{"formula": "Ta2O5", "sg": "Cmmm, orthorhombic", "case": "(010) surface, 6.5 Å thick", "xc": "HSE06@PBE", "computed minimum vertical band gap [eV]": 4.813, "observed": "bulk Ta2O5 (Amm2): band gap = 4.0 eV (powder, diffuse reflectance)"}
{"formula": "Ge5STe4", "sg": "Cm, monoclinic", "xc": "HSE06@PBE", "computed minimum vertical band gap [eV]": 0.591}
{"formula": "Al2O3", "sg": "R3m, rhombohedral", "case": "(11-20) surface, 7.5 Å thick", "xc": "HSE06@PBE", "computed minimum vertical band gap [eV]": 5.094, "observed": "bulk Al2O3 (sapphire, R-3c): band gap = 9.0 eV (300 K)"}
{"formula": "Al2PAs", "sg": "Cm, monoclinic", "case": "(010) surface, 6.0 Å thick", "xc": "HSE06+D4", "computed minimum vertical band gap [eV]": 1.007}
{"formula": "Sb4Te5Se", "sg": "Cm", "xc": "HSE", "remark": "doubtful: the gap is so narrow that the bands may be crossed or inverted", "computed minimum vertical band gap [eV]": 0.059}
{"formula": "RbCl", "sg": "Pm-3m, cubic", "case": "(110) surface, 13.7 Å thick", "xc": "HSE06@PBE", "computed minimum vertical band gap [eV]": 5.558, "observed": "bulk RbCl (rocksalt, Fm-3m): band gap = 8.2 eV (80 K, direct, Γ15(3/2)-Γ1 interband threshold, optical absorption)"}
{"formula": "LaLuO3", "sg": "P21/m, monoclinic", "case": "(100) surface, 11.9 Å thick", "xc": "PBE0@PBE", "computed minimum vertical band gap [eV]": 5.769, "observed": "bulk LaLuO3 (perovskite, Pnma): optical gap = 5.6 eV"}
{"formula": "Hf2TiSnS8", "sg": "Cm, monoclinic", "xc": "PBE+D3(BJ)", "computed minimum vertical band gap [eV]": 0.602}